PET-MAD-S 1.6 (machine-learned potential) predicts that matlockite-type SrFCl in P4/nmm (+3% uniaxial strain along [100]) has a volume per atom of 20.1 Å^3/atom. In the lab, unstrained SrFCl (P4/nmm) shows a volume of 19.74 Å³/atom (diffraction). DFT-PBE gives ordered FeGe0.25Si0.75 in R3 (+2% biaxial strain in the (0001) plane, other dimensions held) (remark: doubtful: the gap is so narrow that the bands may be crossed or inverted) a calculated lowest direct bandgap of 0.147 eV. AM05 predicts that ordered W0.25Mo0.75 in R-3m has a calculated E_g of 0.00 eV. Vashishta (force field) gives wurtzite SiC (-1% uniaxial strain along [0001]) an E_strained − E_unstrained of 0.936 meV atom⁻¹ and an applied uniaxial stress (σ > 0 for tension) of -2.912 GPa. rVV10 predicts that BN in P63/mmc (+2.4% biaxial strain in the (0001) plane) (remark: doubtful) has a lattice constant c of 6.715 angstrom. In the lab, unstrained BN (hexagonal, graphite-like, P63/mmc) shows a = 2.504, c = 6.674 Å. DFT (r2SCAN) gives HFeO2 in P-1 a magnetization M of 0.00 μB/atom. PET-OMat-S (machine-learned potential) predicts that V2TaNbO8 in Imm2 (-0.8% uniaxial strain along [010]) has an E_strained − E_unstrained of 0.903 meV atom⁻¹ and an applied uniaxial stress (σ > 0 for tension) of -3.058 GPa. DFT-PBE gives PdPtCo2Si2 in P-4m2 (+4.5% uniaxial strain along [001], other dimensions held) an avg. NN distance r_NN of 2.386 angstrom, a shortest center-to-vertex distance in the Pd coordination polyhedron of 2.528 angstrom and a maximum first-shell bond length around palladium of 2.853 angstrom. PET-OMat-S (machine-learned potential) predicts that NbSeTe in P-3m1 (remark: doubtful: it includes the strain energy of another functional's geometry) has an energy measured from that of the P-6m2 ordering with an unlike-pair fraction of 30% of -17.58 meV atom⁻¹. PET-MAD-S 1.6 (machine-learned potential) gives Al5GaN6 in Cm a volume per atom of 10.6 Å^3/atom. LAK gives an atomically thin sheet of Sn2ZrS6 a conduction band minimum below the vacuum level of 5.55 eV. PET-OMat-S (machine-learned potential) predicts that TaTiSi2 in Pmm2 (remark: without LO-TO splitting) has a maximum zone-center phonon frequency (no LO-TO splitting) of 408 cm⁻¹. DFT-PBE gives MgH4O2Cl2 in C2/m (+1.12% shear strain between [001] and [010]) an avg. NN distance r_NN of 1.371 angstrom, a shortest center-to-vertex distance in the Cl coordination polyhedron of 2.196 angstrom and a maximum first-shell bond length around chlorine of 2.215 angstrom. PET-OMat-S (machine-learned potential) predicts that BiTlS2 in R-3m (remark: without LO-TO splitting) has a maximum zone-center phonon frequency (no LO-TO splitting) of 236 cm⁻¹. DFT (LDA) predicts that Rh6ScAsP3 in P-6 has a mean density of states in a window of roughly ±0.4 eV centred on E_F of 0.480 states/eV per atom. DFT-PBEsol predicts that RuCoNi in Cm (+2.4% biaxial strain in the (100) plane) has a unit-cell parameter a of 10.70 angstrom, a length of lattice vector b of 2.606 angstrom, a lattice constant c of 5.176 angstrom, a volumetric mass density of 10.35 g/cm³, an avg. NN distance r_NN of 2.498 angstrom and a shortest center-to-vertex distance in the Ni coordination polyhedron of 2.514 angstrom. DFT-PBE gives zinc-blende AlP in F-43m an ε_∞ (isotropic average) of 8.119, a static refractive index n(0) averaged over directions of 2.849 and a refractive index difference n_e − n_o of 0.000. In experiments on it, the electronic permittivity is 7.4 (cubic) and the refractive index is 3 (zincblende, 300 K). revTPSS gives MoHfC2 in P4/mmm (remark: doubtful: it includes the strain energy of another functional's geometry) a formation energy of -0.53 eV per atom. PET-MAD-S 1.6 (machine-learned potential) gives Ga4Cl7 in R-3m (at 4 GPa) a volume per atom of 23.1 Å^3/atom. PBE+D3(BJ) predicts that trigonal Te in P3121 has a volume per atom of 32.1 Å^3/atom. As measured, Te (P3121) has a volume of 33.99 Å³/atom (diffraction). TPSS gives cubic BAs in F-43m (+3.38% shear strain between [001] and [110]) a calculated lowest direct bandgap of 2.896 eV. When unstrained BAs (F-43m) is measured, the smallest direct gap is 4.12 eV (298 K, ellipsometry). DFT-PBEsol predicts that PbLi2Sb2O7 in I4/mmm has a formation energy of -1.61 eV per atom. AM05 predicts that Al2FeLaO6 in Fm-3m (remark: not the ground state) has a maximum atom-resolved spin moment of 3.858 μB. DFT (r2SCAN) gives PtBi2 in P-3m1 (started as C2/m) (remark: doubtful: it includes the strain energy of another functional's geometry) a structural energy difference relative to the Pa-3 form of 49.89 meV atom⁻¹. DFT (r2SCAN) predicts that 2H-AlN (+1.6% uniaxial strain along [0001]) (remark: without LO-TO splitting) has a maximum zone-center phonon frequency (no LO-TO splitting) of 733 cm⁻¹. Experiment gives AlN (F-43m) a highest zone-centre phonon of 646 cm⁻¹ (film, infrared spectroscopic ellipsometry). DFT-PBEsol gives Ti4Zr3N7 in C2/m (+1.6% uniaxial strain along [001], other dimensions held) a mean density of states in a window of roughly ±0.4 eV centred on E_F of 0.408 states/eV per atom, an E_strained − E_unstrained of 4.329 meV atom⁻¹ and an applied uniaxial stress (σ > 0 for tension) of 8.037 GPa. DFT-PBE predicts that NbHfSr2O6 in P4/mmm (+0.75% uniaxial strain along [001]) has a unit-cell parameter a of 5.792 angstrom, a lattice constant c of 4.130 angstrom, a volumetric mass density of 6.504 g/cm³, an avg. NN distance r_NN of 2.211 angstrom, a shortest center-to-vertex distance in the Sr coordination polyhedron of 2.896 angstrom and a maximum first-shell bond length around strontium of 2.908 angstrom. PET-OMat-S (machine-learned potential) predicts that B20 RuGe in P213 (-3% biaxial strain in the (001) plane) has an E_strained − E_unstrained of 17.46 meV atom⁻¹ and a mean in-plane stress (negative in compression) of -6.784 GPa. PET-OMat-S (machine-learned potential) gives Al3Ru2Ti3 in Pmm2 a bulk modulus of 143 GPa. MACE-MPA-0 (machine-learned potential) predicts that NbFeBa2O6 in P4/mmm (remark: not the ground state) has a lowest zone-center optical phonon frequency (negative if imaginary) of -113.0 cm⁻¹. DFT-PBEsol gives Nb2TaTiN4 in P4/mmm a volume per atom of 10.2 Å^3/atom. DFT-PBE predicts that ReWSe2Te2 in P3m1 has a magnetization M of 0.14 μB/atom.